Simulation summary

| Crystal | Space group | Case | Functional | Result | expt. |
|---|---|---|---|---|---|
| SnS2 | - | 2D sheet, 2L, θ = 180°, S atop Sn | PBE+D3(BJ) | cell length a 3.662 Å; mean nearest-neighbour distance 2.583 Å; separation of the outermost nuclei along the surface normal 8.817 Å; center-to-center interlayer distance 5.849 Å | - |
| MoTe2 | - | 2D sheet, bilayer, parallel stacking, Te over Te | rev-vdW-DF2 | cell length a 3.529 Å; mean nearest-neighbour distance 2.729 Å; separation of the outermost nuclei along the surface normal 11.43 Å; center-to-center interlayer distance 7.802 Å | - |
| GaTe | - | 2D sheet, 2L, θ = 180°, Te atop Ga | PBE+D3(BJ) | cell length a 4.073 Å; mean nearest-neighbour distance 2.564 Å; separation of the outermost nuclei along the surface normal 13.38 Å; center-to-center interlayer distance 8.364 Å | - |
| TaSb2 | C2/m, #12 | - | PBEsol | cell length a 10.24 Å; length of lattice vector b 3.634 Å; c-axis lattice parameter 8.284 Å; ρ 10.61 g/cm^3; mean nearest-neighbour distance 2.840 Å; interaxial angle β in the conventional cell 120.4 deg | a = 10.225, b = 3.646, c = 8.295 Å (monoclinic, powder XRD, on the paper's own axes) |
| In2CuAgSe4 | I-4, #82 | - | PBE | cell length a 6.003 Å; c-axis lattice parameter 12.02 Å; ρ 5.497 g/cm^3; mean nearest-neighbour distance 2.526 Å; mean nearest-neighbour (NN) distance of selenium for a coordination number of 4 2.603 Å | - |
| SnSTe | - | 2D sheet, parallel-stacked bilayer, Te on top of Sn | r²SCAN+D3(BJ) | cell length a 3.871 Å; mean nearest-neighbour distance 2.727 Å; separation of the outermost nuclei along the surface normal 9.683 Å; center-to-center interlayer distance 6.437 Å | - |
| YSc2N3 | P-3m1 | - | PBEsol | cell length a 3.256 Å; c-axis lattice parameter 7.974 Å; ρ 5.008 g/cm^3; mean nearest-neighbour distance 2.287 Å; mean nearest-neighbour (NN) distance of scandium for a coordination number of 6 2.272 Å | - |
| Pt | - | - | PBE | cell length a 3.967 Å; ρ 20.75 g/cm^3; mean nearest-neighbour distance 2.805 Å; mean nearest-neighbour (NN) distance of platinum for a coordination number of 12 2.805 Å | a = 3.92 Å (fcc), density = 21.46 g/cm³ (pure) |
| TiS2 | - | 2D sheet, parallel-stacked bilayer, S on top of Ti | PBE+D3(BJ) | cell length a 3.362 Å; mean nearest-neighbour distance 2.412 Å; separation of the outermost nuclei along the surface normal 8.685 Å; center-to-center interlayer distance 5.816 Å | - |
| MoTiC | P3m1, #156 | - | PBEsol | cell length a 2.988 Å; c-axis lattice parameter 4.775 Å; ρ 7.011 g/cm^3; mean nearest-neighbour distance 2.102 Å; mean nearest-neighbour (NN) distance of molybdenum for a coordination number of 3 2.108 Å | - |
| Zn2PI | - | 2D sheet, 2L, θ = 180°, I atop P | PBE+D3(BJ) | cell length a 4.033 Å; mean nearest-neighbour distance 2.406 Å; separation of the outermost nuclei along the surface normal 11.38 Å; center-to-center interlayer distance 7.566 Å | - |
| WSSe | Cm, #8 | - | PBE+D3(BJ) | cell length a 12.67 Å; length of lattice vector b 3.221 Å; c-axis lattice parameter 5.573 Å; ρ 8.722 g/cm^3; mean nearest-neighbour distance 2.448 Å; interaxial angle β in the conventional cell 99.17 deg | - |
| InSe | - | sheet, two layers, turned 180°, Se over Se | PBE+D3(BJ) | cell length a 4.023 Å; mean nearest-neighbour distance 2.661 Å; separation of the outermost nuclei along the surface normal 14.48 Å; center-to-center interlayer distance 9.089 Å | - |
| AlIn2As2Sb | P3m1, #156 | - | PBEsol | cell length a 4.325 Å; c-axis lattice parameter 10.55 Å; ρ 5.133 g/cm^3; mean nearest-neighbour distance 2.578 Å; mean nearest-neighbour (NN) distance of aluminum for a coordination number of 4 2.603 Å | - |
| SnSSe | - | 2D sheet, parallel-stacked bilayer, S on top of Se | PBE+D3(BJ) | cell length a 3.735 Å; mean nearest-neighbour distance 2.637 Å; separation of the outermost nuclei along the surface normal 9.815 Å; center-to-center interlayer distance 6.730 Å | - |
| Bi2Se3 | - | 2D sheet, 2L, θ = 180°, Se atop Bi | PBE+D3(BJ) | cell length a 4.122 Å; mean nearest-neighbour distance 2.899 Å; separation of the outermost nuclei along the surface normal 16.68 Å; center-to-center interlayer distance 9.655 Å | - |
| Zn2PBr | - | 2D sheet, 2L, θ = 180°, Br atop P | PBE+D3(BJ) | cell length a 3.976 Å; mean nearest-neighbour distance 2.364 Å; separation of the outermost nuclei along the surface normal 10.86 Å; center-to-center interlayer distance 7.228 Å | - |
| BiSbTe3 | - | 2D sheet, 2L, θ = 180°, Te atop Sb | PBE+D3(BJ) | cell length a 4.295 Å; mean nearest-neighbour distance 3.054 Å; separation of the outermost nuclei along the surface normal 17.76 Å; center-to-center interlayer distance 10.26 Å | - |
| WSeTe | - | 2D sheet, parallel-stacked bilayer, Te on top of W | PBE+D3(BJ) | cell length a 3.395 Å; mean nearest-neighbour distance 2.607 Å; separation of the outermost nuclei along the surface normal 10.20 Å; center-to-center interlayer distance 6.687 Å | - |
| Na2AuAs | Cmcm | - | PBE | cell length a 8.919 Å; length of lattice vector b 7.101 Å; c-axis lattice parameter 5.862 Å; ρ 5.687 g/cm^3; mean nearest-neighbour distance 2.769 Å; mean nearest-neighbour (NN) distance of sodium for a coordination number of 15 3.407 Å | a = 8.871 Å (on the paper's own axes) |
| millerite (NiS) | R3m, #160 | - | r2SCAN | cell length a 9.505 Å; c-axis lattice parameter 3.124 Å; ρ 5.549 g/cm^3; mean nearest-neighbour distance 2.246 Å; mean nearest-neighbour (NN) distance of sulfur for a coordination number of 5 2.285 Å | a = 9.612 Å (millerite), density = 5.5 g/cm³ (millerite, specific gravity) |
| Ge2SeS | Pmc21 | - | rev-vdW-DF2 | cell length a 3.789 Å; length of lattice vector b 4.353 Å; c-axis lattice parameter 10.82 Å; ρ 4.768 g/cm^3; mean nearest-neighbour distance 2.486 Å; mean nearest-neighbour (NN) distance of germanium for a coordination number of 3 2.533 Å | - |
| LiGaS2 | P-3m1 | - | PBEsol | cell length a 3.524 Å; c-axis lattice parameter 6.050 Å; ρ 3.592 g/cm^3; mean nearest-neighbour distance 2.500 Å; mean nearest-neighbour (NN) distance of sulfur for a coordination number of 6 2.537 Å | LiGaS2 (Pna21): density = 2.94 g/cm³ (calculated X-ray density) |
| TiSSe | - | 2D sheet | PBE+D3(BJ) | cell length a 3.425 Å; mean nearest-neighbour distance 2.456 Å; separation of the outermost nuclei along the surface normal 2.998 Å | - |
| GeSb2Te4 | - | 2D sheet, bilayer, parallel stacking, Te over Te | rev-vdW-DF2 | cell length a 4.237 Å; mean nearest-neighbour distance 2.980 Å; separation of the outermost nuclei along the surface normal 26.16 Å; center-to-center interlayer distance 15.03 Å | - |
| cubic Laves phase Ir2Y | - | - | PBEsol | cell length a 7.495 Å; ρ 14.94 g/cm^3; mean nearest-neighbour distance 2.802 Å; mean nearest-neighbour (NN) distance of iridium for a coordination number of 6 2.650 Å | a = 7.524 Å (C15 Cu2Mg type) |
| InS | - | sheet, two layers, parallel, S over S | PBE+D3(BJ) | cell length a 3.857 Å; mean nearest-neighbour distance 2.529 Å; separation of the outermost nuclei along the surface normal 13.99 Å; center-to-center interlayer distance 8.799 Å | - |
| tetragonal rutile VO2 | - | - | PBEsol | cell length a 4.540 Å; c-axis lattice parameter 2.806 Å; ρ 4.763 g/cm^3; mean nearest-neighbour distance 1.907 Å; mean nearest-neighbour (NN) distance of vanadium for a coordination number of 6 1.911 Å | a = 4.555, c = 2.851 Å (rutile), density = 4.65 g/cm³ (C4 (rutile type)) |
| TaSSe | - | 2D sheet, 2L, θ = 180°, Se atop S | PBE+D3(BJ) | cell length a 3.370 Å; mean nearest-neighbour distance 2.512 Å; separation of the outermost nuclei along the surface normal 9.906 Å; center-to-center interlayer distance 6.657 Å | - |
| Ge2SbBiSe5 | - | 2D sheet, parallel-stacked bilayer, Se on top of Sb | rev-vdW-DF2 | cell length a 4.045 Å; mean nearest-neighbour distance 2.824 Å; separation of the outermost nuclei along the surface normal 29.99 Å; center-to-center interlayer distance 16.47 Å | - |
| ZnPdTi2 | P4/mmm, #123 | - | PBEsol | cell length a 3.189 Å; c-axis lattice parameter 5.941 Å; ρ 7.354 g/cm^3; mean nearest-neighbour distance 2.695 Å; mean nearest-neighbour (NN) distance of titanium for a coordination number of 14 2.878 Å | - |
| Mo2WTaP4 | Pmm2, #25 | - | r2SCAN | cell length a 3.250 Å; length of lattice vector b 6.443 Å; c-axis lattice parameter 5.645 Å; ρ 9.561 g/cm^3; mean nearest-neighbour distance 2.464 Å; mean nearest-neighbour (NN) distance of phosphorus for a coordination number of 6 2.475 Å | - |